* hexagonal ordered MoS<sub>0.5</sub>Te<sub>1.5</sub> [P-6m2], ordering with P3m1 symmetry, 12% of pairs unlike: MS1 (remark: doubtful: it includes the strain energy of another functional's geometry) relative energy taking the P3m1 atomic ordering with 22% unlike-species pairs as zero 8.423 meV/atom
* monoclinic CdAsI [P2<sub>1</sub>/m]: rVV10 average volume per atom 34.7 Å3/atom
* PtCo2 [Fd-3m], spins parallel: vdW-DF2 average volume per atom 13.7 Å3/atom
* yavapaiite-type SrGeP<sub>2</sub>O<sub>8</sub> [C2/m], (001) in-plane biaxial strain of +1.2%: SevenNet-l3i5 (machine-learned potential) average volume per atom 13.0 Å3/atom [measured: unstrained SrGeP2O8 (C2/c): volume = 12.17 Å³/atom (293 K, diffraction)]
* cubic AmO<sub>2</sub> [Fm-3m], ε<sub>biax</sub> = +2.25% in the (001) plane, all other strains zero: DFT-PBEsol magnetic moment 1.67 μB/atom
* Y3Co7Au2 [R-3m]: DFT-HSE06 (remark: doubtful) ΔH<sub>f</sub> -0.35 eV/atom
* Ni7Mg [Fm-3m], -0.5% biaxial strain in the (001) plane: WC (remark: doubtful) magnetic moment 0.40 μB/atom
* orthorhombic RuPtCu₂Al₂ [Fmm2]: HSEsol calculated energy gap 0.00 eV
* La3Au2 [P4/mbm]: DFT-HSE06 D(E) averaged from about 0.2 eV below to about 0.2 eV above E<sub>F</sub> 0.880 states/eV per atom, relative energy E<sub>rel</sub> (reference: I4/mmm structure) -27.31 meV/atom
* HgZn6S7 [R3m]: DFT-PBEsol conduction-band effective mass 0.15 mₑ
* trigonal Ba<sub>3</sub>MnSb<sub>2</sub>O<sub>6</sub> [P-3m1], at 9 GPa: LDA+U magnetic moment 0.38 μB/atom
* Mn2NiGaN [P4/mmm]: rSCAN magnetic moment 0.90 μB/atom
* tetragonal ordered Mg<sub>0.4</sub>Cd<sub>0.2</sub>Zn<sub>0.4</sub>Te [I-4m2]: PET-MAD-S 1.6 (machine-learned potential) average volume per atom 31.8 Å3/atom
* keatite (SiO<sub>2</sub>) [P4<sub>3</sub>2<sub>1</sub>2], under uniaxial strain of +1.5% in the [001] direction, other dimensions fixed: DFT-PBEsol conduction-band effective mass 0.54 mₑ [measured: SiO2 (amorphous): electron mass = 0.5 m_e (film, tunnelling effective mass, thermally grown thin oxide, Fowler-Nordheim tunnelling)]
* trigonal Ti<sub>2</sub>SnPtS<sub>8</sub> [P3m1], (0001) in-plane biaxial strain of -0.8%: GW (G0W0 from HSE06) calculated lowest direct bandgap 1.514 eV
* tetragonal Pb<sub>4</sub>MgS<sub>5</sub> [I4]: LAK average volume per atom 26.6 Å3/atom
* scheelite-type YVO<sub>4</sub>, uniaxially strained by -1.5% along [001]: DFT-HSE06 calculated lowest direct bandgap 4.476 eV, m<sub>h</sub>* (harmonic average over directions) 2.336 mₑ, total energy per atom referenced to zero strain 1.517 meV/atom, uniaxial normal stress (compression negative) -2.594 GPa [measured: unstrained YVO4 (zircon, I41/amd): band gap = 3.8 eV (single crystal, optical absorption and reflectance)]
* monoclinic SbInO<sub>3</sub> [Cm]: DFT-PBEsol (remark: doubtful: it relaxed to a cell whose proportions differ from the given one's by over 8%; without LO-TO splitting) highest Γ-point phonon frequency 672 cm⁻¹
* orthorhombic ordered PbS<sub>0.25</sub>Se<sub>0.5</sub>Te<sub>0.25</sub> [F222], ε<sub>biax</sub> = +3% in the (110) plane, all other strains zero: DFT-r2SCAN (remark: doubtful) total energy per atom referenced to zero strain 18.33 meV/atom
* monoclinic C<sub>2</sub>H<sub>6</sub>Zn [P2<sub>1</sub>/c], at 4 GPa: HSE06+D3 calculated lowest direct bandgap 5.648 eV
* X2-Y<sub>2</sub>SiO<sub>5</sub> [C2/c], (001) in-plane biaxial strain of -2%: DFT-r2SCAN calculated energy gap 5.56 eV [measured: unstrained Y2SiO5 (C2/c): optical gap = 6.69 eV (8 K)]
* hexagonal ZnTe [P6<sub>3</sub>/mmc]: MACE-MPA-0 (machine-learned potential) average volume per atom 24.2 Å3/atom [measured: ZnTe (F-43m): volume = 28.22 Å³/atom (diffraction)]
* tetragonal Nb<sub>2</sub>IrGe<sub>2</sub> [P4/mbm]: MACE-MPA-0 (machine-learned potential) elastic modulus C<sub>44</sub> 96.87 GPa, Hill-averaged Poisson ratio 0.335, isotropic aggregate V<sub>P</sub> 5.037 km s⁻¹, transverse elastic wave velocity in the polycrystal 2.511 km s⁻¹, θ<sub>D</sub> from the mean sound velocity 332.1 K
* FeAgCu2 [I-4m2]: DFT-HSE06 (remark: doubtful: it includes the strain energy of another functional's geometry) ΔH<sub>f</sub> 0.20 eV/atom